F6HfHg in R-3 | AM05 (remark: doubtful: it relaxed to a cell whose proportions differ from the given one's by over 8%; without LO-TO splitting) | highest zone-center phonon: 613 cm⁻¹
In4N2PSb in P3m1, -3% biaxial strain in the (0001) plane | r²SCAN+D3(BJ)-ATM | volume: 21.1 Å³ per atom
AgAlS4Si in I-4, +1% biaxial strain in the (001) plane | DFT-LDA | calculated band gap: 2.53 eV
ordered Hg0.8Cd0.2Se0.2Te0.8 in R3m | B3LYP | calculated smallest direct gap: 0.233 eV
AlN3Sc2 in Immm | AK13 | calculated band gap: 1.20 eV
AlI4Li in I-4, -0.5% biaxial strain in the (100) plane | Hartree-Fock+SOC | lowest optical phonon at the zone centre (negative if imaginary): 23.57 cm⁻¹
Ag2GeS3 in Imm2 | r2SCAN meta-GGA | lattice constant a: 3.762 Å | lattice constant b: 11.74 Å | lattice constant c: 6.041 Å | density: 4.784 g/cm³ | mean distance to the nearest neighbour: 2.325 Å | mean distance from Ge to its 4 nearest neighbours: 2.269 Å; vs experiment: Ag2GeS3 (orthorhombic, Cmc21): density 4.828 g/cm³ (calculated from lattice parameters, X-ray)
CrF6Zn in R-3 | MVS | magnetic moment: 0.25 μB per atom
Ga2PtV in P4/mmm | HSE06 hybrid DFT | calculated band gap: 0.00 eV
LaTi2Zn in P4/mmm, on the lattice of LaSc2Zn | DFT-LDA (remark: doubtful) | density of states within about 0.2 eV of the Fermi level: 1.774 states/eV per atom
HgPbSn2Te4 in P2/m | DFT-LDA | density of states within about 0.4 eV of the Fermi level: 0.354 states/eV per atom
ZnSiN2 in P3m1, +1.5% uniaxial strain along [11-20], other dimensions held | r2SCAN meta-GGA | energy relative to the unstrained cell: 2.317 meV/atom | uniaxial stress, positive in tension: 4.930 GPa
AgAlO2 in Pna2_1 | SevenNet-0 (machine-learned potential) (remark: without LO-TO splitting) | highest zone-center phonon: 807 cm⁻¹; vs experiment: AgAlO2 (3-layer polytype, R-3m): highest zone-centre phonon 711 cm⁻¹ (powder, Raman)
Mg3S2Se2Te2Zn3 in C2 | DFT (PBEsol) | transverse speed of sound in a polycrystal: 2.215 km/s | elastic Debye temperature: 253.2 K
ScAlO3 in R-3 | DFT (PBEsol) (remark: doubtful) | hole mass (harmonic mean over directions): 1.952 m_e
Hg4PbS4Se in R3m, on the lattice of CdHg4S4Se | r2SCAN meta-GGA (remark: without LO-TO splitting) | highest zone-center phonon: 272 cm⁻¹